First-principles data

## tetragonal As1 B2 Sb1 (space group P-4m2, #115)
GGA-PBEsol results
Debye temperature from elastic constants: 552.9 K

## orthorhombic As1 B1 In4 P4 (space group Imm2, #44)
DFT-LDA results
lowest optical phonon frequency at Γ (imaginary shown as negative): 40.26 1/cm

## tetragonal C1 N3 Nb3 Ti1 (space group P4/mmm, #123)
LAK results
remark: doubtful: the k-mesh, or the interpolation on it, may be too coarse
density of states within about 0.2 eV of the Fermi energy: 0.485 states/eV per atom

## 10H-zinc monosulfide (space group P6_3mc, #186), +1.6% equibiaxial strain in (10-10)
PET-MAD-S 1.6 (machine-learned potential) results
volume per atom: 20 A^3/atom
measured: unstrained ZnS (10-layer polytype, P63mc): volume = 19.76 Å³/atom (diffraction)

## CuAu-ordered GaAlN2 (space group P-4m2), -2% uniaxial strain along [001]
GGA-PBEsol results
strain-induced change in total energy: 2.234 meV/atom
uniaxial stress σ (positive in tension): -3.134 GPa

## ZnTe (space group F-43m), +1.5% uniaxial strain along [110]
PBE+D3(BJ) results
volume per atom: 28 A^3/atom
measured: unstrained ZnTe (F-43m): volume = 28.08 Å³/atom (diffraction)

## Cu3Au-type La3In, +2% (110) biaxial strain, out-of-plane dimension fixed
GGA-PBE results
average nearest-neighbor distance: 3.590 Å
d_min(La–first shell): 3.590 Å
longest La–neighbour distance in the first coordination sphere: 3.662 Å

## monoclinic Cd2 Hg1 Mg1 Te4 (space group Cm, #8)
GGA-PBEsol results
lattice parameter along the a axis: 15.18 Å
unit-cell edge length b: 4.587 Å
length of lattice vector c: 7.905 Å
density: 5.883 g/cm3
average nearest-neighbor distance: 2.795 Å
interaxial angle β in the conventional cell: 100.1 °

## hexagonal C1 In1 Sc1 Ta1 (space group P6_3mc, #186), +1.6% equibiaxial strain in (0001)
GGA-PBEsol results
lattice parameter along the a axis: 3.258 Å
length of lattice vector c: 14.49 Å
density: 8.794 g/cm3
average nearest-neighbor distance: 2.417 Å
d_min(C–first shell): 2.178 Å
longest C–neighbour distance in the first coordination sphere: 2.272 Å

## W2SSe3, sheet
GGA-PBEsol results
remark: doubtful
valence band maximum below the vacuum level: 5.1 eV

## γ-titanium monohydride (space group P4_2/mmc, #131), +3% equibiaxial strain in (001)
PET-OMAD-S (machine-learned potential) results
strain-induced change in total energy: 3.326 meV/atom
average in-plane stress (tensile positive): 1.414 GPa

## rhombohedral Mo1 Se1 Te1 (space group R3m, #160), +1% equibiaxial strain in (0001)
GLLB-SC results
computed bandgap energy: 0.9 eV

## MgZn2O3 (space group Cmc21), -3% uniaxial strain along [010]
GGA-PBEsol results
volume per atom: 12 A^3/atom

## cubic perovskite caesium copper trichloride
PBE+D3 results
incompressibility: 38 GPa
measured: CsCuCl3 (distorted hexagonal perovskite, P6522): bulk modulus = 17 GPa (300 K, synchrotron powder XRD in diamond anvil cell)

## GaAlSb2 (space group P-4m2)
GGA-PBEsol results
computed bandgap energy: 0.4 eV

## rhombohedral Li1 O6 Rb1 Ta2 (space group R3m, #160)
SevenNet-l3i5 (machine-learned potential) results
remark: without LO-TO splitting
ω_max(Γ): 901 1/cm

## monoclinic zinc germanium dinitride (space group P2_1/c, #14), uniaxial [100] strain of -1%
GGA-PBE results
longest Zn–neighbour distance in the first coordination sphere: 2.107 Å
average transverse strain: 0.242 %

## α-cristobalite silicon(IV) oxide (space group P4_12_12, #92)
r²SCAN results
ΔE relative to P6222: -2.01 meV/atom

## double perovskite Cs2AgAsCl6 (space group Fm-3m, #225), uniaxial [001] strain of +2.4%
GGA-PBE results
volume per atom: 30 A^3/atom

## tetragonal Bi1 Cs1 Mg1 (space group P4/nmm, #129)
GGA-PBEsol results
Debye temperature from elastic constants: 141.0 K

## tetragonal Al1 Ga2 P3 (space group I-4m2, #119)
GGA-PBEsol results
density: 3.550 g/cm3
average nearest-neighbor distance: 2.358 Å
lattice parameter along the a axis: 3.854 Å
length of lattice vector c: 16.33 Å
mean P-site bond distance (CN = 4): 2.359 Å

## hexagonal Ir1 Li1 (space group P-6m2, #187)
revTPSS results
remark: doubtful
Fermi-surface average of vF: 4.853 10⁵ m/s

## rhombohedral Co5 Eu2 Fe12 (space group R-3m, #166)
PBE+U results
maximum atom-resolved spin moment: 6.730 μB

## Zn4SbB3O10 (space group Cm), +3% uniaxial strain along [100]
HSE06@PBE results
computed smallest direct gap: 4.183 eV